Computed values

We ran OFR2 on Sr2PtCoSi2 (P-4m2) and found that its volume is 23.1 Å³/atom.
When NiCuAl2 (Imm2) is calculated with r2SCAN, the volume is 12.7 Å³/atom.
When LiClF (I4/mmm) is calculated with BEEF-vdW, the volume is 16.3 Å³/atom.
We ran non-SCC DFTB (tight binding) on SiO2 (P6322) (-2.4% uniaxial strain along [11-20]) and found that its volume is 14.3 Å³/atom. Experiment gives unstrained SiO2 (P3221) a volume of 12.56 Å³/atom (298 K, diffraction).
We ran PBEsol on ordered AgGe0.5Si0.5Te2 (Ama2) and found that its volume is 30.9 Å³/atom.
We ran r2SCAN+SOC on LaAu5 (F-43m) and found that its volume is 20.2 Å³/atom.
We ran HSE06+D3 on HfSn3S6Se2 (P3m1) (-1.5% biaxial strain in the (10-10) plane) and found that its volume is 23.6 Å³/atom.
When Nb5Ag3 (Cmm2) is calculated with PBEsol, the volume is 17.2 Å³/atom.
We ran r2SCAN on W4GaGeC2 (P-6m2) and found that its volume is 13.3 Å³/atom.
When Mg2LaTaO6 (R3) is calculated with r2SCAN, the volume is 12.0 Å³/atom.
We ran rev-vdW-DF2 on MoSn2Se3Te3 (P3m1) and found that its volume is 26.7 Å³/atom.
When ordered In0.625Ga0.375As (C2/m) is calculated with HSE12s, the volume is 21.4 Å³/atom.
We ran MACE-MPA-0 (machine-learned potential) on Ni3In4Sn (P4mm) and found that its volume is 18.8 Å³/atom.
We ran rVV10 on C22H17N (C2) (at 1 GPa) and found that its volume is 8.8 Å³/atom. Experimentally, C22H17N (C2) at ambient pressure has a volume of 9.67 Å³/atom (133 K, diffraction).
When MnSe (Cmcm) is calculated with PBEsol (remark: not the ground state; doubtful: it relaxed to a cell whose proportions differ from the given one's by over 8%), the volume is 17.5 Å³/atom. Experiment gives MnSe (P63mc) a volume of 24.70 Å³/atom (diffraction).
We ran SevenNet-l3i5 (machine-learned potential) on PbCd2ZnSe4 (Pm) and found that its volume is 30.4 Å³/atom.